Simulation summary

## TaNO (C2/m, monoclinic)
r2SCAN meta-GGA results
theoretical density: 8.639 g/cc
average nearest-neighbour interatomic distance: 1.947 Å
length of lattice vector a: 13.09 Å
b: 3.864 Å
cell length c: 6.732 Å
conventional-cell β: 107.7 °
lab value: a = 12.931, b = 3.874, c = 6.698 Å (powder X-ray diffraction, on the paper's own axes)

## Sr$_{2}$SiGeO$_{6}$ (P2$_{1}$, monoclinic)
DFT (PBEsol) results
theoretical density: 4.280 g/cc
length of lattice vector a: 4.368 Å
b: 12.17 Å
cell length c: 5.428 Å
conventional-cell β: 90.34 °
mean first-shell distance at the Sr site: 2.675 Å

## Heusler MnIr$_{2}$Al
r2SCAN meta-GGA results
theoretical density: 14.16 g/cc
average nearest-neighbour interatomic distance: 2.609 Å
length of lattice vector a: 6.025 Å
average Ir-site bond length (8 nearest neighbors): 2.609 Å
lab value: a = 6.025 Å (L21, 298 K)

## Nb$_{4}$SnC$_{2}$P (P$\bar{6}$m2, hexagonal)
r2SCAN meta-GGA results
theoretical density: 7.649 g/cc
average nearest-neighbour interatomic distance: 2.350 Å
length of lattice vector a: 3.282 Å
cell length c: 12.69 Å
average Sn-site bond length (6 nearest neighbors): 2.996 Å

## Sr4S2BrCl3 (Cm)
r2SCAN meta-GGA results
theoretical density: 3.220 g/cc
average nearest-neighbour interatomic distance: 2.930 Å
length of lattice vector a: 20.08 Å
b: 4.387 Å
cell length c: 7.598 Å
conventional-cell β: 112.2 °

## TaAgInSn (Pmmm)
r2SCAN meta-GGA results
theoretical density: 11.02 g/cc
average nearest-neighbour interatomic distance: 2.939 Å
length of lattice vector a: 3.854 Å
b: 4.437 Å
cell length c: 4.604 Å
average Ta-site bond length (12 nearest neighbors): 3.046 Å

## AlGa$_{3}$TiO$_{8}$ (Cm, monoclinic)
HSE06 hybrid DFT results
theoretical density: 4.854 g/cc
average nearest-neighbour interatomic distance: 1.861 Å
length of lattice vector a: 12.09 Å
b: 2.994 Å
cell length c: 9.427 Å
conventional-cell β: 124.3 °

## AgLaCuGa$_{2}$ (I$\bar{4}$m2, tetragonal)
r2SCAN meta-GGA results
theoretical density: 7.542 g/cc
average nearest-neighbour interatomic distance: 2.688 Å
length of lattice vector a: 4.428 Å
cell length c: 10.10 Å
average Ag-site bond length (4 nearest neighbors): 2.560 Å